{"compound": "Ba3Sc2Cr2As2O5", "space_group": "I4/mmm", "system": "(100)-plane biaxial strain: -1%", "method": "r2SCAN", "V/N [Å³/atom]": 17.8}
{"compound": "AgBSi4N4", "space_group": "P-43m", "method": "BLYP", "theoretical bandgap energy [eV]": 0.78}
{"compound": "LaAuSeSO8", "space_group": "P3m1", "method": "r2SCAN", "density [g/cm3]": 4.980, "average nearest-neighbor distance [Å]": 1.720, "unit cell dimension a [Å]": 5.336, "cell length c [Å]": 7.776, "mean bond length between the Au site and its 6 nearest neighbours [Å]": 2.502}
{"compound": "Y-Sc-Hf-Ir compound Y2ScHf3Ir6", "space_group": "Immm", "method": "r2SCAN", "V/N [Å³/atom]": 18.0}
{"compound": "CuAu-ordered CuInS2", "space_group": "P-4m2", "experimental value": "CuInS2 (I-42d): band gap 1.5 eV (optical absorption and thermoreflectance)", "method": "HSE06", "theoretical minimum direct band gap [eV]": 1.166, "optical transition energy (median) [eV]": 6.316}
{"compound": "Nb-Rh compound Nb3Rh", "space_group": "Cmcm", "method": "r2SCAN", "density [g/cm3]": 9.449, "average nearest-neighbor distance [Å]": 2.777, "unit cell dimension a [Å]": 6.451, "unit cell dimension b [Å]": 9.157, "cell length c [Å]": 4.541, "mean bond length between the Nb site and its 14 nearest neighbours [Å]": 2.979}
{"compound": "Mo-Ir compound MoIr5", "space_group": "Cmmm", "method": "r2SCAN", "V/N [Å³/atom]": 14.5}
{"compound": "Ni3Pd2CuSn2", "space_group": "Pm", "method": "r2SCAN", "density [g/cm3]": 10.21, "average nearest-neighbor distance [Å]": 2.591, "unit cell dimension a [Å]": 5.357, "unit cell dimension b [Å]": 4.387, "cell length c [Å]": 5.439, "lattice angle β of the conventional cell [deg]": 118.7}